Computed values

CrLa₂O₆ [I-42m] | PET-OMAD-S (machine-learned potential) | mean atomic volume 16.1 Å^3/atom; vs lab value: CrLa2O6 (C2/c): volume = 14.26 Å³/atom (diffraction)
Ga5P4As [R3m] | PET-OMat-S (machine-learned potential) | Voigt–Reuss–Hill shear modulus 47.34 GPa | Young's modulus E in the Hill approximation 116.5 GPa | elastic stiffness constant C11 142.7 GPa | elastic stiffness constant C12 41.58 GPa | elastic stiffness constant C13 32.00 GPa | elastic stiffness constant C33 152.9 GPa
Cu₂SrO₂ [I4₁/amd], (110) plane strained biaxially by +2% | r2SCAN | energy difference ΔE with respect to the unstrained lattice 4.845 meV atom⁻¹ | mean biaxial stress (tension positive) 2.735 GPa
GePb3 [P2/m] | LDA | mean atomic volume 26.9 Å^3/atom